Simulation summary

[hybrid DFT (HSE06)] helvine (Be₃Mn₄Si₃O₁₂S): calculated VBM–CBM gap = 4.75 eV
[HSE06 with spin-orbit coupling] Ag₂VI₃O₁₁ (Pbca), on the r2SCAN+rVV10 structure: calculated VBM–CBM gap = 2.05 eV
[LAK] Cs₂SnP₂Se₆ (P2₁/c), on the r2SCAN+rVV10 structure (remark: it relaxed far from the starting structure): calculated VBM–CBM gap = 2.38 eV; vs measured: band gap = 2.06 eV (monoclinic)
[PBE0] aluminium molybdate (Al₂Mo₃O₁₂) (P2₁/c): calculated VBM–CBM gap = 6.20 eV
[an optimally tuned hybrid] calcium aluminum silicon nitride (CaAlSiN₃) (Cc), on the r2SCAN structure: calculated VBM–CBM gap = 5.40 eV; vs measured: CaAlSiN3 (alloy, Cmc21): band gap = 5.0 eV
[HSE06, corrected for spin-orbit coupling] Pb2MnO4 (P-421c): calculated VBM–CBM gap = 2.39 eV
[DD-r2SCANH with spin-orbit coupling] RbBiGeS4 (P21/c), on the r2SCAN+rVV10 structure: calculated VBM–CBM gap = 2.60 eV; vs measured: RbBiGeS4 (monoclinic): band gap = 2.23 eV
[hybrid DFT (HSE06)] Cs2AgBiBr6 (Fm-3m), on the r2SCAN+rVV10 structure: calculated VBM–CBM gap = 2.07 eV; vs measured: band gap = 2.19 eV (double perovskite)
[rVV10] OsGe2 (C2/m): calculated VBM–CBM gap = 0.00 eV
[RPBE] tetragonal barium tungsten oxide: calculated VBM–CBM gap = 4.76 eV
[hybrid DFT (HSE06)] beta-GaS (P63/mmc): calculated VBM–CBM gap = 2.85 eV; vs measured: band gap = 2.53 eV (beta polytype, hexagonal, 300 K, photomodulated reflectance)
[revPBE+D3] KTA (KTA): calculated VBM–CBM gap = 3.14 eV; vs measured: optical gap = 3.29 eV (along a, polarized transmission)